formula	space group	system	experiment	functional	remark	result
YTaGa2As2	F222, no. 22	-	-	r2SCAN+rVV10	-	D(E) averaged from about 0.4 eV below to about 0.4 eV above E_F 0.417 states/eV per atom
ordered Al0.5Ga0.5N	P3m1, no. 156	(11-20) surface plane, t_film = 4.7 Å	-	PBE	-	conduction band minimum below the vacuum level 3.79 eV
MgZn3S4	Pmn21	-	Zn0.75Mg0.25S (alloy, P63mc): band gap 3.95 eV (film, 300 K, optical transmission)	PBEsol	-	calculated bandgap 2.36 eV
alpha-cristobalite GeO2	P41212, no. 92	-	-	PBEsol	-	effective mass of electrons 0.47 m0
Na2PdC2	P-3m1, no. 164	(11-20) surface plane, t_film = 4.5 Å	-	PBEsol	-	conduction band minimum below the vacuum level 1.94 eV
YSc2InN4	I-4m2, no. 119	point defect Zn(In), (001)-oriented, in-plane biaxial strain of -0.75%, 1 of 5 sites doped	-	SevenNet-0 (machine-learned potential)	-	ΔE_sub -0.16 eV
W4SeS7	-	neutral S vacancy (site 1 of 3) in a sheet, 36-atom cell, from the pure elements	-	PBEsol	-	defect formation energy 3.05 eV
4H-Ag	P63/mmc, no. 194	(0001) surface plane, t_film = 4.8 Å	Ag (Fm-3m): mean surface energy 1.14 J/m² (crystal-vapour)	PBE	-	surface energy γ 0.73 J m⁻²
IrAl3	R-3m, no. 166	(11-20) surface plane, t_film = 8.6 Å	-	LDA	doubtful: it includes the strain energy of another functional's geometry	surface energy γ 1.72 J m⁻²
wurtzite InN	-	(11-20) surface plane, t_film = 5.4 Å	bulk InN (P63mc): band gap 0.7 eV (photoluminescence)	HSEsol	-	calculated bandgap 1.16 eV
Mg3Zn2O5	C2/m	(100) surface, 8.7 Å film	-	PBE+D3	-	ionization potential (IP) 4.24 eV
WSeTe	P-3m1, no. 164	two-dimensional structure, layer count 1	-	PBE+D3(BJ)	doubtful	conduction band minimum below the vacuum level 3.12 eV